DFT results

1. NiY [Pm-3m]: PBEsol density 6.625 g/cm³, mean distance to the nearest neighbour 2.886 Å, lattice constant a 3.332 Å, shortest distance from Ni to another atom 2.886 Å
2. Al5Au2 [I4/mmm], P = 8 GPa: PBE lattice constant a 2.890 Å, lattice constant c 26.17 Å, density 8.038 g/cm³, mean distance to the nearest neighbour 2.762 Å, mean distance from the Al site to its 12 nearest neighbours 2.814 Å
3. rock-salt LuS [Fm-3m]: PBE energy of formation -1.90 eV/atom; vs experiment: formation enthalpy -416.6 kJ/mol, or -2.159 eV/atom (powder, 298 K, Knudsen effusion mass spectrometry with Gibbs-Duhem integration)
4. SnSiO4 [F222]: PBE volume 17.8 Å³/atom
5. Ga3In3N4As2 [P3m1], under uniaxial strain of +1.5% in the [0001] direction: PBEsol lattice constant a 3.546 Å, lattice constant c 18.69 Å, density 6.197 g/cm³, mean distance to the nearest neighbour 2.162 Å, shortest distance from In to its first shell of neighbours 2.136 Å, longest distance from In to its first shell of neighbours 2.211 Å
6. ZnCd3Se4 [Pm]: PBEsol volume 26.7 Å³/atom
7. Zn4SSe2Te [P3m1], under biaxial strain of +0.8% in the (0001) plane: GLLB-SC mean electron mass 0.14 m_e
8. Zr2HfPb3O9 [Cmmm]: LDA calculated smallest direct gap 2.364 eV
9. GaBNAs [P3m1]: MACE-MPA-0 (machine-learned potential) bulk modulus 94 GPa
10. TiYSi [P4/nmm]: PBEsol+U volume 20.0 Å³/atom
11. Mn2Ba3O8 [R-3m]: SCAN calculated band gap 1.86 eV
12. 24R-SiC [R3m]: PBE volume 10.5 Å³/atom; vs experiment: volume 10.37 Å³/atom (24-layer polytype, diffraction)
13. As2S3 [P-1], under uniaxial strain of -1.5% in the [100] direction: MACE-MPA-0+D3(BJ) (machine-learned potential) (remark: doubtful: a label or description may not fit the structure that was computed) volume 24.0 Å³/atom; vs experiment: unstrained As2S3 (P-1): volume 24.42 Å³/atom (diffraction)
14. TiN [Fm-3m], on the lattice of TiC: PBE elastic constant C44 152.2 GPa, Poisson's ratio (Hill average) 0.205, longitudinal speed of sound in a polycrystal 9.150 km/s, transverse speed of sound in a polycrystal 5.571 km/s, elastic Debye temperature 845.5 K; vs experiment: unstrained TiN (Fm-3m): Poisson's ratio 0.222 (ceramic, hot isostatically pressed at 180 MPa, about 99.3% dense, vibrating discs), longitudinal speed of sound 9.4 km/s (Brillouin scattering), transverse speed of sound 5.72 km/s (Brillouin scattering); unstrained TiN (cubic, Fm-3m): C44 163 GPa; unstrained TiN (rock-salt (B1), Fm-3m): Debye temperature 636 K
15. Se [C2/m]: optB86b-vdW volume 22.7 Å³/atom; vs experiment: Se (P21/c): volume 30.28 Å³/atom (diffraction)
16. ReMoC2S2 [P2/m]: LDA density 7.488 g/cm³, mean distance to the nearest neighbour 2.121 Å, lattice constant a 4.891 Å, lattice constant b 3.009 Å, lattice constant c 5.682 Å, β of the conventional cell 100.9 °
17. GeSi3 [P-4m2]: PBEsol volume 20.6 Å³/atom
18. SnZrSr2O6 [I4/m], under biaxial strain of -1% in the (110) plane: SCAN calculated smallest direct gap 4.955 eV
19. PdFe [R-3m]: PBEsol energy of formation 0.05 eV/atom
20. HgCdS2 [P3m1], under uniaxial strain of +2% in the [0001] direction: PBE lowest optical phonon at the zone centre (negative if imaginary) 33.79 cm⁻¹
21. TaHfSSe3, two-dimensional crystal, ε_biax = +0.8% in plane: PBEsol calculated band gap 0.00 eV
22. FeNbSb half-Heusler: PBEsol (remark: without LO-TO splitting) top optical phonon 274 cm-1
23. NaHg2 [Fd-3m]: r2SCAN volume 26.0 Å³/atom; vs experiment: NaHg2 (P6/mmm): volume 23.58 Å³/atom (diffraction)
24. GaCu2AlO4 [P-3m1]: mBJ (remark: doubtful) hole mass (harmonic mean over directions) 4.924 m_e
25. SnHf3O8 [Amm2]: r2SCAN (remark: doubtful: it includes the strain energy of another functional's geometry) energy of formation -3.23 eV/atom
26. Nb2VN3 [C2/m]: PBEsol energy of formation -1.19 eV/atom
27. Zn2Hg2S3Se [P3m1]: PBEsol volume 23.0 Å³/atom
28. V2MoO8, sheet, -0.5% uniaxial strain along a shortest lattice vector: MACE-MPA-0 (machine-learned potential) energy relative to the unstrained cell 0.128 meV/atom, uniaxial stress, positive in tension -0.264 N/m
29. Sr2OI2 [Ibam], under biaxial strain of +0.5% in the (100) plane: HSE06@PBE (remark: doubtful: the step to a band edge, which was taken from another method's bands, may not hold here) calculated band gap 4.33 eV
30. Pd2Si [P63/mmc], P = 6 GPa: SCAN density of states within about 0.2 eV of the Fermi level 0.422 states/eV per atom
31. Pb2CGe [Pmn21]: r2SCAN density of states within about 0.2 eV of the Fermi level 0.130 states/eV per atom
32. anatase (TiO2), under biaxial strain of -1.5% in the (100) plane: PBEsol mean electron mass 0.55 m_e; vs experiment: unstrained TiO2 (anatase, I41/amd): electron mass 1 m_e (approximate)